According to r2SCAN, RhHfGe [P-62m] (ε_biax = +1% in the (0001) plane) has a lattice parameter a of 6.635 Å, a c-axis lattice parameter of 3.865 Å, a volumetric mass density of 11.97 g/cm³, an average nearest-neighbour interatomic distance of 2.615 Å, a shortest Hf–X distance (X in the first shell) of 2.767 Å and a longest Hf bond length in the first coordination shell of 3.431 Å. In experiments on unstrained RhHfGe (P-62m), a = 6.591, c = 3.882 Å (X-ray powder diffraction).

According to PBEsol, Mg4ZnO5 [R-3m] (-1.5% uniaxial strain along [0001]) has an average transverse strain of 0.300 %.

According to PET-MAD-S 1.6 (machine-learned potential), MoTi4C5 [R-3m] has an average volume per atom of 10 Å3/atom.

At the SevenNet-0 (machine-learned potential) level, ordered Ge0.25Si0.75O2 [C2/m] (ε_biax = -1.6% in the (001) plane) shows an E_strain of 6.761 meV/atom and a mean in-plane normal stress in the tension-positive convention of -7.984 GPa.